At the SevenNet-l3i5 (machine-learned potential) level, MgGaN (P4/nmm) (remark: without LO-TO splitting) shows an ω_max(Γ) of 430 cm⁻¹. According to SevenNet-l3i5 (machine-learned potential), MnVN2 (R-3m, rhombohedral) (remark: without LO-TO splitting) has an ω_max(Γ) of 586 cm⁻¹. According to PET-OMat-S+D3(BJ) (machine-learned potential), Ga4TeSe2S (P2/m, monoclinic) (remark: without LO-TO splitting) has an ω_max(Γ) of 306 cm⁻¹. At the PBEsol level, Pb4SnSe5 (I4/mmm, tetragonal) (remark: without LO-TO splitting) shows an ω_max(Γ) of 144 cm⁻¹. When Pb0.8Sn0.2Se (alloy, Fm-3m) is measured, the highest zone-centre phonon is 49 cm⁻¹ (film, 300 K, infrared reflectance).